First-principles data

| compound | symmetry | system | theory | remark | result | measured |
|---|---|---|---|---|---|---|
| La2AlGaO6 | R-3 | - | PBE | - | B0 171 GPa | - |
| monoclinic KO3Cl | P21/m | - | HSE06@PBE | - | theoretical smallest valence-to-conduction band gap at the same k-point 7.241 eV | band gap = 8.0 eV (reflection and photoemission yield spectra) |
| BiSbSeTe2 | R3m | freestanding sheet, 3 layers thick | HSE06 | doubtful | VBM depth below vacuum 4.9 eV | - |
| IrPtAg2 | Pmm2 | - | PET-OMat-S (machine-learned potential) | - | V/N 16 Å³ per atom | - |
| (1 0 0)-oriented Ag3PS4 surface | Pmn2_1 | film thickness 11.3 Å | PBE | - | VBM depth below vacuum 5.6 eV | - |
| (10-10)-oriented Os surface | P6_3/mmc | film thickness 9.4 Å | rev-vdW-DF2 | - | D(E) averaged from about 0.2 eV below to about 0.2 eV above EF 0.964 states/eV per atom | - |
| K2AgAs | Cmcm | - | r2SCAN | doubtful: it includes the strain energy of another functional's geometry | formation energy -0.5 eV atom⁻¹ | - |
| CuAu-type CuGaSe2 | - | Si substitutional on Ga (SiGa), site fraction 1/8 | r2SCAN | - | theoretical occupied-unoccupied gap 0.000 eV | - |
| (1 0 0)-oriented Zn2SeS surface | Pmn2_1 | film thickness 7.8 Å | PBEsol | - | avg. NN distance rNN 2.301 Å; separation of the film's two opposite outermost atomic planes 6.367 Å; shortest interatomic distance 2.241 Å | - |
| ZB InAs | - | Mg substitutional on In (MgIn), site fraction 1/16 | LDA | doubtful: it includes the strain energy of another functional's geometry | substitution energy E_sub 0.0 eV | - |
| NbWS3Se | P3m1 | neutral W self-interstitial (W_i), cell size N_atoms = 24 | rev-vdW-DF2 | - | maximum displacement of a host atom from its unrelaxed position 3.053 Å | - |
| Ag3Cd3Sn2 | Pmm2 | - | PBE+D3 | doubtful: it includes the strain energy of another functional's geometry | formation energy 0.0 eV atom⁻¹ | - |
| InGaS2 | R3m | neutral O interstitial, 28-atom cell, from the pure elements | PBEsol+D3(BJ) | doubtful: it includes the strain energy of another functional's geometry | energy of formation -0.9 eV | - |
| stannite Cu2CdGeSe4 | - | neutral Se vacancy (VSe), 32-atom supercell, elemental reference states | PET-OMat-S (machine-learned potential) | - | energy of formation 1.6 eV | - |
| (0 1 0)-oriented MgCd2S3 surface | Imm2 | film thickness 6.1 Å | HSE06@PBE | - | electron affinity χ 3.6 eV | - |
| BaSrScNbO6 | P4/nmm | - | LDA | doubtful: it includes the strain energy of another functional's geometry | ΔH_mix relative to Ba2ScNbO6 (P4/mmm) and Sr2ScNbO6 (P4/mmm) 3.073 meV/atom | - |
| Hf2ZrS3Se3 | P3m1 | Nb substitutional on Hf (NbHf) (site 2 of 2), 12.5% Nb-doped | PBEsol | - | theoretical occupied-unoccupied gap 0.000 eV | - |
| Zr2N | P4_2/mnm | neutral N vacancy (VN), 24-atom simulation cell, Zr-rich chemical potentials | PBE | doubtful: it includes the strain energy of another functional's geometry | energy of formation 0.3 eV | - |
| SnSiO4 | Cmmm | (010) surface, 13.0 Å film | LDA | - | electron affinity χ 6.3 eV | - |
| (1 1 0)-oriented InSb-I surface | - | film thickness 9.4 Å | PBE | - | avg. NN distance rNN 2.857 Å; separation of the film's two opposite outermost atomic planes 7.654 Å; shortest interatomic distance 2.845 Å | - |
| Al | Fm-3m | (111) surface, 4.7 Å film | r2SCAN | doubtful | D(E) averaged from about 0.2 eV below to about 0.2 eV above EF 0.560 states/eV per atom | - |
| (0 1 0)-oriented NbMo5 surface | Cmmm | film thickness 20.0 Å | PBEsol | - | D(E) averaged from about 0.2 eV below to about 0.2 eV above EF 0.649 states/eV per atom | - |
| CdZnGe2O6 | R3 | - | MACE-MPA-0 (machine-learned potential) | - | elastic stiffness constant C44 23.52 GPa; maximum phonon frequency at Γ (simulation cell) 647.5 cm^-1; Voigt-Reuss-Hill Poisson ratio ν_VRH 0.259; longitudinal wave velocity of the polycrystalline aggregate 4.728 km/s; transverse acoustic velocity vT in polycrystalline form 2.696 km/s; θD from elastic constants 392.5 K | - |
| Al3GaPAs2Sb | Cm | - | PET-OMat-S (machine-learned potential) | - | longitudinal wave velocity of the polycrystalline aggregate 5.379 km/s; transverse acoustic velocity vT in polycrystalline form 3.089 km/s; θD from elastic constants 352.0 K | - |